| Crystal | Symmetry | Case | Theory | Remark | Result | measured |
|---|---|---|---|---|---|---|
| Ba2Nb5O9 | P4/mmm | +1% biaxial strain in the (001) plane | r2SCAN | - | a 4.221 angstrom; c-axis lattice parameter 12.17 angstrom; crystallographic density Dx 6.764 g cm⁻³; average nearest-neighbour interatomic distance 2.174 angstrom; shortest Ba–neighbor distance in the first coordination shell 2.855 angstrom; maximum first-shell bond length around barium 2.986 angstrom | unstrained Ba2Nb5O9 (P4/mmm): a = 4.17, c = 12.228 Å (diffraction) |
| Ba2LaTaO6 | C2/m | -1% [100] uniaxial strain | r2SCAN | - | a 10.43 angstrom; b 6.104 angstrom; c-axis lattice parameter 6.158 angstrom; crystallographic density Dx 7.113 g cm⁻³; average nearest-neighbour interatomic distance 2.181 angstrom; shortest La–neighbor distance in the first coordination shell 2.377 angstrom | - |
| MnAg3Zn4 | P4/mmm | - | PBEsol | - | a 2.809 angstrom; c-axis lattice parameter 14.79 angstrom; crystallographic density Dx 9.107 g cm⁻³; average nearest-neighbour interatomic distance 2.690 angstrom | - |
| C18H14O2S2 | P-1 | - | r2SCAN+D3(BJ) | doubtful: two programs disagree under rVV10 | a 3.808 angstrom | - |
| Hf2Ti2IrCu | P4/mmm | -1.2% biaxial strain in the (001) plane | r2SCAN | - | a 3.055 angstrom; c-axis lattice parameter 10.76 angstrom; crystallographic density Dx 11.71 g cm⁻³; average nearest-neighbour interatomic distance 2.753 angstrom; shortest Ir–neighbor distance in the first coordination shell 2.690 angstrom; maximum first-shell bond length around iridium 2.690 angstrom | - |
| Hf2SSeTe2 | Pmm2 | - | r2SCAN | - | a 3.824 angstrom; b 12.23 angstrom; c-axis lattice parameter 7.469 angstrom; crystallographic density Dx 6.877 g cm⁻³; average nearest-neighbour interatomic distance 2.621 angstrom; shortest Se–neighbor distance in the first coordination shell 2.514 angstrom | - |
| LaAu2Li2 | I4/mmm | +0.8% (001) biaxial strain | r2SCAN | - | a 4.045 angstrom; c-axis lattice parameter 13.05 angstrom; crystallographic density Dx 8.505 g cm⁻³; average nearest-neighbour interatomic distance 2.814 angstrom; shortest Li–neighbor distance in the first coordination shell 2.716 angstrom; maximum first-shell bond length around lithium 2.861 angstrom | - |
| TiMoReS6 | Cm | - | r2SCAN+rVV10 | - | a 15.33 angstrom; b 3.196 angstrom; c-axis lattice parameter 7.116 angstrom; crystallographic density Dx 5.333 g cm⁻³; average nearest-neighbour interatomic distance 2.390 angstrom; lattice parameter β (conventional cell) 111.1 degrees | - |
| Sc2In3Ga2N7 | I4mm | - | r2SCAN | - | a 3.201 angstrom; c-axis lattice parameter 31.49 angstrom; crystallographic density Dx 6.916 g cm⁻³; average nearest-neighbour interatomic distance 2.188 angstrom | - |
| Co4Pt5Cu | P4/mmm | - | PBEsol | - | a 2.674 angstrom; c-axis lattice parameter 18.19 angstrom; crystallographic density Dx 16.28 g cm⁻³; average nearest-neighbour interatomic distance 2.611 angstrom; shortest Pt–neighbor distance in the first coordination shell 2.587 angstrom; maximum first-shell bond length around platinum 2.674 angstrom | - |
| orthorhombic barium disilicide | Pnma | - | r2SCAN | - | a 9.042 angstrom; b 6.749 angstrom; c-axis lattice parameter 11.60 angstrom; crystallographic density Dx 3.633 g cm⁻³; average nearest-neighbour interatomic distance 2.731 angstrom; shortest Si–neighbor distance in the first coordination shell 2.384 angstrom | a = 8.92, b = 6.75, c = 11.57 Å (diffraction, on the paper's own axes), density = 3.54 g/cm³ (orthorhombic BaSi2 type) |
| SrHgGeSe4 | Ama2 | at 2 gigapascals | r2SCAN | - | a 10.71 angstrom; b 10.62 angstrom; c-axis lattice parameter 6.658 angstrom; crystallographic density Dx 5.936 g cm⁻³; average nearest-neighbour interatomic distance 2.492 angstrom; shortest Sr–neighbor distance in the first coordination shell 3.134 angstrom | SrHgGeSe4 (Ama2): a = 10.838, b = 10.746, c = 6.638 Å (293 K, diffraction, on the paper's own axes); SrHgGeSe4 (orthorhombic, Ama2) at ambient pressure: density = 5.814 g/cm³ (153 K, calculated from the unit cell) |
| Cs2KTiF6 | Fm-3m | -1.5% biaxial strain in the (111) plane | r2SCAN | - | a 9.059 angstrom; crystallographic density Dx 4.173 g cm⁻³; average nearest-neighbour interatomic distance 2.278 angstrom; shortest Ti–neighbor distance in the first coordination shell 1.981 angstrom; maximum first-shell bond length around titanium 1.981 angstrom; strain component in the direction normal to (111) 1.808 % | unstrained Cs2KTiF6 (cubic elpasolite, Fm-3m): a = 9.12 Å |
| C2H7N3S2 | P-1 | at 3 gigapascals | r2SCAN+D3(BJ) | doubtful: the cell may not be fully relaxed | a 4.507 angstrom; b 6.876 angstrom; c-axis lattice parameter 8.080 angstrom | - |
| Sr4Se3 | R-3m | - | PBEsol | - | a 4.349 angstrom; c-axis lattice parameter 42.90 angstrom; crystallographic density Dx 4.164 g cm⁻³; average nearest-neighbour interatomic distance 3.076 angstrom | - |
| C2H3N (acetonitrile) | P21/c | at 1.5 gigapascals | r2SCAN+D3(BJ) | - | a 3.715 angstrom; b 7.735 angstrom; c-axis lattice parameter 7.412 angstrom; crystallographic density Dx 1.291 g cm⁻³; average nearest-neighbour interatomic distance 1.111 angstrom; shortest C–neighbor distance in the first coordination shell 1.089 angstrom | C2H3N (P21/c): a = 4.102, b = 8.244, c = 7.97 Å (single crystal, 201 K, single-crystal X-ray diffraction, on the paper's own axes) |